Calculated properties

formula	symmetry	system	theory	remark	result	expt.
BAlNSb	Pmm2	at 9 GPa	PBEsol	-	DOS near E_F (about ±0.2 eV) 0.218 states/eV per atom; Fermi-surface average of v_F 7.735 10⁵ m/s	-
GeHfSi3Ti	C2	-0.5% uniaxial strain along [100]	PBE	-	DOS near E_F (about ±0.2 eV) 0.344 states/eV per atom	-
zinc selenide	Fm-3m	-	PBEsol+D3(BJ)	-	DOS near E_F (about ±0.2 eV) 0.275 states/eV per atom; Fermi-surface average of v_F 5.289 10⁵ m/s; energy relative to wurtzite 187.4 meV per atom	-
Mo2CoS4	C2/m	+2% biaxial strain in the (010) plane, other dimensions held	LDA	-	DOS near E_F (about ±0.2 eV) 0.541 states/eV per atom	-
Al3CdPd2	Fmm2	-	PBE	-	DOS near E_F (about ±0.2 eV) 0.404 states/eV per atom	-
Co2Fe5MnNi2	P4/mmm	-2% uniaxial strain along [100]	PBEsol	-	DOS near E_F (about ±0.2 eV) 1.236 states/eV per atom; spin polarization around the Fermi energy -42.53 %; maximum local spin moment 2.672 Bohr magnetons; strain energy 0.398 meV per atom; uniaxial normal stress (compression negative) -0.332 GPa	-
AuZn2	I4/mmm	-	PBEsol	-	DOS near E_F (about ±0.2 eV) 0.260 states/eV per atom; Fermi-surface average of v_F 11.96 10⁵ m/s	-
In2S2Se	P-3m1	-	r²SCAN+D3(BJ)	-	DOS near E_F (about ±0.2 eV) 0.201 states/eV per atom	-
Ge2NiPt	Pmc2_1	+2% uniaxial strain along [001], other dimensions held	PBEsol	-	DOS near E_F (about ±0.2 eV) 0.314 states/eV per atom	-
CrGe2Hg2	Imm2	-	BLYP	-	DOS near E_F (about ±0.2 eV) 0.319 states/eV per atom; spin polarization around the Fermi energy 23.00 %; maximum local spin moment 4.154 Bohr magnetons	-
IO4PSb4	C2/m	-	PBEsol	-	DOS near E_F (about ±0.2 eV) 0.030 states/eV per atom	-
CoMnNi	P3m1	-	LDA	doubtful	DOS near E_F (about ±0.2 eV) 1.679 states/eV per atom; Fermi-surface average of v_F 2.529 10⁵ m/s	-
Ti2MoWCN	Imm2	+0.5% biaxial strain in the (001) plane	PBE	-	DOS near E_F (about ±0.2 eV) 0.828 states/eV per atom; strain energy 0.914 meV per atom; average of the two in-plane principal stresses (tension taken as positive) 2.318 GPa	-
Li3SnZn	R3m	+2.4% uniaxial strain along [0001]	PBE	-	DOS near E_F (about ±0.2 eV) 0.216 states/eV per atom; strain energy 2.360 meV per atom; uniaxial normal stress (compression negative) 1.783 GPa	-
Co6MoTa	P-6m2	-	r2SCAN	-	DOS near E_F (about ±0.2 eV) 0.921 states/eV per atom	-
CrMnSb2	P-3m1	-	r2SCAN	-	DOS near E_F (about ±0.2 eV) 0.410 states/eV per atom; Fermi-surface average of v_F 5.684 10⁵ m/s; spin polarization around the Fermi energy 22.96 %; maximum local spin moment 3.674 Bohr magnetons	-
Co3Ir	Pmm2	+2% biaxial strain in the (001) plane	PBEsol	-	DOS near E_F (about ±0.2 eV) 1.126 states/eV per atom; spin polarization around the Fermi energy -26.99 %; maximum local spin moment 1.860 Bohr magnetons	-
cubic BiFeO3	-	-	LAK	-	DOS near E_F (about ±0.2 eV) 0.307 states/eV per atom; spin polarization around the Fermi energy -27.87 %; maximum local spin moment 4.086 Bohr magnetons	BiFeO3 (rhombohedrally distorted perovskite, R3c): ordered moment 4.11 μB (single crystal, for Fe)
AlInN2Ti4	P-6m2	-	PW91	-	DOS near E_F (about ±0.2 eV) 0.493 states/eV per atom	-
C3Ta2Zr	P-3m1	-	r2SCAN	-	DOS near E_F (about ±0.2 eV) 0.272 states/eV per atom	-
GaMn6Sn	P-6m2	spins alternating (0001) planes	MS2	-	DOS near E_F (about ±0.2 eV) 0.660 states/eV per atom; spin polarization around the Fermi energy -13.20 %; maximum local spin moment 2.050 Bohr magnetons	-
NiPtV	Pmmm	+3% biaxial strain in the (001) plane, other dimensions held	r2SCAN	-	DOS near E_F (about ±0.2 eV) 0.847 states/eV per atom	-
CaCo2O4Sr	I4/mmm	-	PBE+U	-	DOS near E_F (about ±0.2 eV) 0.292 states/eV per atom; spin polarization around the Fermi energy -66.40 %; maximum local spin moment 2.490 Bohr magnetons	-
FeCoPtNi	Pmmm	-	PBE	-	DOS near E_F (about ±0.2 eV) 0.675 states/eV per atom; Fermi-surface average of v_F 3.701 10⁵ m/s; spin polarization around the Fermi energy -43.43 %; maximum local spin moment 2.875 Bohr magnetons	-